DFT results

At the r2SCAN level, cubic La₆In₂C [Fm-3m] shows a volume of 30.6 Å³/atom.
According to r2SCAN, zinc blende ZnS has a volume of 19.6 Å³/atom. In the lab, it shows a volume of 19.09 Å³/atom (diffraction).